| formula | symmetry | functional | enthalpy of formation [eV atom⁻¹] | experimental value |
|---|---|---|---|---|
| Sr3EuN2Cl2 | Cm | r2SCAN | -1.70 | - |
| NiAs-type TiSb | - | r2SCAN | -0.57 | formation enthalpy -0.656 eV per atom (give or take 0.025, at 298 K, by direct synthesis calorimetry) |
| Li3PSe4 | P-43m | r2SCAN+rVV10 | -0.85 | - |
| Rb3Bi3ZrS8 | R-3m | r2SCAN+rVV10 | -1.12 | - |
| LuBi(BO3)2 | R-3 | r2SCAN | -2.65 | - |
| Sr2PdAu3Sn4 | P-4m2 | r2SCAN | -0.62 | - |
| Cr5Rh6Ge | Immm | r2SCAN | -0.25 | - |
| Tl6SeS2 | P31m | r2SCAN+rVV10 | -0.42 | - |
| Na5PbO5 | C2/m | r2SCAN | -1.34 | - |
| ZrCuAl | Imm2 | r2SCAN | -0.43 | - |
| Ba3Ga2Sn7 | P2/m | r2SCAN | -0.42 | - |
| CuIrF6 | C2/c | r2SCAN+U | -1.75 | - |
| RbLa(CO3)2 | C2/c | r2SCAN | -2.31 | - |
| Ba3Pt | Cmcm | r2SCAN+rVV10 | -0.47 | - |
| A15 V3Si | - | r2SCAN | -0.51 | formation enthalpy -0.4 eV/atom (298 K) |
| Ag3TiS4 | I-42m | r2SCAN | -0.57 | - |